First-principles data

MACE-MPA-0+D3(BJ) (machine-learned potential) predicts that CuGaTeS [Cc, #9] has a volume of 22.4 Å³/atom.
PET-MAD-S 1.6 (machine-learned potential) predicts that CaAuZn2Ga intermetallic [Fmm2, #42] has a volume of 19.5 Å³/atom.
GGA-PBEsol gives strontium lead telluride (SrPb2Te3) [P-3m1, #164] a volume of 34.5 Å³/atom.
PET-MAD-S 1.6 (machine-learned potential) gives Ba3SrSn2Te6 [P1] (remark: doubtful: the cells may differ in a second way, such as a distortion that only some of them made, so their differences needn't come from the stated change) a volume of 39.8 Å³/atom.
MACE-MPA-0 (machine-learned potential) predicts that Pt2NiCu3 [I41/amd] has a volume of 13.1 Å³/atom.
PET-OMat-S (machine-learned potential) predicts that TaAu2 intermetallic [Cmmm, #65] has a volume of 17.4 Å³/atom.
MACE-MPA-0 (machine-learned potential) gives PtGeS [Pca21, #29] a volume of 17.5 Å³/atom.
r²SCAN+rVV10 predicts that CoTeBr [Pmmn, #59] has a volume of 23.1 Å³/atom.
PET-MAD-S 1.6+D3(BJ) (machine-learned potential) gives Be2HgZn3S6 [C2] a volume of 18.2 Å³/atom.
MACE-MPA-0 (machine-learned potential) gives MgHfZn intermetallic [P4/nmm, #129] (remark: doubtful: it relaxed to a cell whose proportions differ from the given one's by over 8%) a volume of 19.5 Å³/atom.
GGA-PBEsol predicts that Ca4GeTe3S2 [P1, #1] has a volume of 27.3 Å³/atom.
HSE06 hybrid DFT gives Na2H4InO4Cl [P4/nmm, #129] a volume of 13.5 Å³/atom.
r²SCAN+D3(BJ)-ATM predicts that ordered Mg0.4Zn0.6S [C2, #5] has a volume of 20.5 Å³/atom.
rVV10 predicts that strontium thallium oxide (SrTl2O2) [R-3m, #166] has a volume of 21.4 Å³/atom.
GGA-PBEsol gives Y2ScAg [P4/mmm] a volume of 25.3 Å³/atom.
GGA-PBEsol gives nickel germanide (NiGe) [P213, #198] a volume of 12.6 Å³/atom. As measured, NiGe (Pnma) has a volume of 13.40 Å³/atom (diffraction).
vdW-DF3-opt1 gives Mo3SiGe5 [C2, #5] a volume of 14.8 Å³/atom.
PET-OMat-S (machine-learned potential) gives SrTe3 [P-421m] a volume of 33.3 Å³/atom.
GGA-PBEsol predicts that PdCo2Sn4 intermetallic [P-1, #2] has a volume of 18.2 Å³/atom.
r²SCAN+D3(BJ)-ATM gives Y5HfN6 [C2/m] a volume of 13.9 Å³/atom.
DFT-LDA predicts that BaTiAsPO8 [P3, #143] has a volume of 13.3 Å³/atom.
GGA-PBEsol gives AgPtAu2Al4 intermetallic [P21, #4] (remark: doubtful: it relaxed to a cell whose proportions differ from the given one's by over 8%) a volume of 16.6 Å³/atom.
r2SCAN meta-GGA gives lanthanum aluminum tungsten oxide (LaAlWO6) [P312, #149] a volume of 12.8 Å³/atom.
GGA-PBEsol predicts that barium aluminum tin hydride (BaAlSnH) [P3m1, #156] has a volume of 23.4 Å³/atom.
GGA-PBEsol gives Zr4PtGa intermetallic [I422, #97] a volume of 19.7 Å³/atom.
PET-OMat-S (machine-learned potential) predicts that CSn3 [Pmmn, #59] has a volume of 25.2 Å³/atom.
vdW-DF3-opt1 gives Sc5Ir4In intermetallic [P4/mmm, #123] a volume of 17.6 Å³/atom.
r2SCAN meta-GGA predicts that beryllium copper chloride (BeCu2Cl4) [I-42m, #121] has a volume of 20.0 Å³/atom.
PET-OMAD-S (machine-learned potential) predicts that Ta4MoRuC2N4 [Cm] has a volume of 11.4 Å³/atom.
PET-OMAD-S+D3(BJ) (machine-learned potential) gives ordered SnS0.5Se1.5 [P2/m, #10] (remark: doubtful: it relaxed to a cell whose proportions differ from the given one's by over 8%) a volume of 22.8 Å³/atom.
PET-OMat-S (machine-learned potential) gives HfZr2Fe7Co2 intermetallic [C2, #5] a volume of 13.7 Å³/atom.
r2SCAN meta-GGA gives Sc5ZrN6 [C2/m] a volume of 11.5 Å³/atom.